{"formula": "MgCrO4 (magnesium chromate)", "sg": "#63", "xc": "DFT-HSE06", "total magnetic moment per atom [μB/atom]": 0.00}
{"formula": "InPSZn", "sg": "#160", "xc": "Boltzmann equation in r2SCAN", "fraction of the phonon thermal conductivity carried by interband tunneling at 300 K (r2SCAN BTE) [%]": 0.55, "lattice thermal conductivity anisotropy ratio κ_max/κ_min at 300 K (BTE, r2SCAN)": 1.22, "lattice thermal conductivity along the least conductive direction at 300 K (BTE, r2SCAN) [W/m-K]": 12.29, "mean relative spectral width of the phonon modes at 300 K from Boltzmann transport theory at the r²SCAN level [%]": 2.02, "orientationally averaged κ_lat at 300 K from r2SCAN [W/m-K]": 13.2}
{"formula": "Y2GaTe", "sg": "Cmcm", "xc": "DFT-r2SCAN", "heat of formation [eV per atom]": -1.19}
{"formula": "ZnCrO4 (zinc chromate)", "sg": "#63", "xc": "HSE06 with spin-orbit coupling", "offset of the lowest direct bandgap above the fundamental bandgap (HSE06 hybrid functional with spin–orbit interaction) [eV]": 0.00, "spin–orbit lowering of the HSE06 gap E_g [eV]": 0.00}
{"formula": "AsGe2P3Zn2", "sg": "#5", "case": "temperature: 600, carriers: electrons, doping: 19", "xc": "AMSET, without screening, in r2SCAN with spin-orbit coupling", "AMSET thermopower at n = 10¹⁹ cm⁻³ and T = 600 K [μV K⁻¹]": -410}
{"formula": "SrPd2Ga2", "sg": "P4/nmm", "xc": "isotropic Eliashberg theory in r2SCAN", "T_c (isotropic Migdal–Eliashberg) [K]": 1.3}
{"formula": "AsBePSi", "sg": "#9", "xc": "DFT-r2SCAN", "total magnetic moment per atom [μB/atom]": 0.00}
{"formula": "Cd2In3Li3 (11-20)", "sg": "#160", "xc": "r2SCAN+rVV10", "surface formation energy [J/m²]": 0.63}
{"formula": "VS2", "sg": "P-6m2", "xc": "r2SCAN+rVV10", "remark": "the magnetic order is undecided", "total magnetic moment per atom [μB/atom]": 0.00}
{"formula": "Cu2HgSiTeS3", "sg": "Cm", "xc": "r2SCANh", "heat of formation [eV per atom]": -0.42}
{"formula": "BPSi2 (100)", "sg": "#122", "xc": "r2SCAN+rVV10", "surface formation energy [J/m²]": 1.89}
{"formula": "Cu8Fe2O21P4", "sg": "#5", "xc": "r2SCAN+U", "highest magnetic moment on any atom [Bohr magnetons]": 4.01, "magnetic polarization J [T]": 0.00, "energy of the lowest non-ferromagnetic order relative to the ferromagnetic state [meV per magnetic atom]": -38}
{"formula": "CsPO3 (cesium metaphosphate)", "sg": "#14", "xc": "r2SCAN+rVV10", "heat of formation [eV per atom]": -2.50, "experiment": "formation enthalpy -1241 kJ/mol, or -2.573 eV/atom (298.15 K, National Bureau of Standards evaluation)"}
{"formula": "FeGe2Nd (001)", "sg": "#11", "xc": "DFT-r2SCAN", "surface formation energy [J/m²]": 1.11}
{"formula": "GaPO4 (gallium orthophosphate)", "sg": "#82", "xc": "DFT-PBEsol", "heat of formation [eV per atom]": -2.18, "experiment": "GaPO4 (trigonal, P3121): formation enthalpy -1413 kJ/mol, or -2.441 eV/atom"}
{"formula": "A15 AuNb3 (210)", "xc": "DFT-r2SCAN", "vacuum work function [eV]": 4.18}
{"formula": "ErLiS2", "sg": "#166", "case": "element: Li", "xc": "r2SCAN, harmonic", "RMS displacement of Li along one axis at 298 K (r2SCAN) [angstrom]": 0.187}
{"formula": "As2GeK2", "sg": "#72", "xc": "MPB, on r2SCAN with the gap of HSE06", "minimum wavelength for anomalous GVD in a waveguide [nm]": 993}
{"formula": "K3B5O8(OH)2", "sg": "C2", "xc": "r2SCANh", "ion-clamped dielectric constant": 2.29, "lowest optical phonon frequency at Γ [cm-1]": 24, "maximum zone-center phonon frequency with LO-TO splitting [cm-1]": 3788}
{"formula": "O11Sr4V4", "sg": "#166", "xc": "DFT-r2SCAN", "heat of formation [eV per atom]": -2.95}
{"formula": "V3P", "sg": "P42/n", "case": "(210) surface", "xc": "DFT-r2SCAN", "vacuum work function [eV]": 3.92}
{"formula": "GaIn3N4", "sg": "#8", "xc": "G0W0 from r2SCAN (with r2SCAN's spin-orbit coupling added)", "computed lowest direct energy gap at the G0W0 level including spin–orbit interaction [eV]": 0.83, "computed offset of the smallest direct gap above the band gap in G0W0 with SOC [eV]": 0.00}
{"formula": "Sc3HfN4", "sg": "Cmmm", "xc": "DFT-r2SCAN", "heat of formation [eV per atom]": -2.18}
{"formula": "TiMnFe4", "sg": "F-43m", "xc": "DFT-r2SCAN", "ρ [g/cm3]": 7.02, "energy above the lowest-energy combination of other phases [meV atom⁻¹]": -8, "E_coh [eV per atom]": 4.55, "N(E_F) [per eV per atom]": 0.43}
{"formula": "NiSO4 (nickel(II) sulfate)", "sg": "#63", "xc": "Boltzmann equation in r2SCAN+U", "r2SCAN+U coherence fraction κ_C/(κ_P + κ_C) at 300 K [%]": 2.09, "mean relative phonon linewidth at 300 K (r2SCAN+U) [%]": 1.2}
{"formula": "Mo4O19Sr7", "sg": "#12", "xc": "HSEsol", "computed band gap E_g [eV]": 3.55}
{"formula": "In5La3O12", "sg": "#230", "xc": "r2SCANh", "total (electronic + ionic) dielectric constant": 14.5}
{"formula": "AlB2 (aluminum diboride)", "sg": "#191", "case": "(0001)-oriented surface", "xc": "r2SCAN+rVV10", "vacuum work function [eV]": 4.89}
{"formula": "CaO2V", "sg": "#166", "case": "temperature: 300, mass of: Ca, mass: 6.9", "xc": "Boltzmann equation in the hybrid HSE06, with Ca's mass set to 6.9", "HSE06-BTE average phonon linewidth normalized by frequency at 300 K with mass substitution on one element [%]": 0.80, "proportion of lattice thermal conductivity due to interband phonon tunnelling at 300 K (Boltzmann transport, HSE06, modified mass for one element) [%]": 0.51, "four-phonon scattering fraction for heat-carrying phonons at 300 K (BTE, HSE06, one element's mass changed) [%]": 6.0, "median mean free path for heat conduction at 300 K from the phonon Boltzmann equation with HSE06 and a modified mass for one element [nm]": 61.1}
{"formula": "SeY2 (130)", "sg": "#63", "xc": "DFT-r2SCAN", "vacuum work function [eV]": 3.15}
{"formula": "defect chalcopyrite zinc gallium telluride", "sg": "#82", "xc": "HSEsol, of the electrons alone, at long wavelengths", "Δn": 0.025, "n": 2.944}
{"formula": "Ra5Ta4O15", "sg": "P-3m1", "xc": "DFT-HSE06", "computed band gap E_g [eV]": 4.62}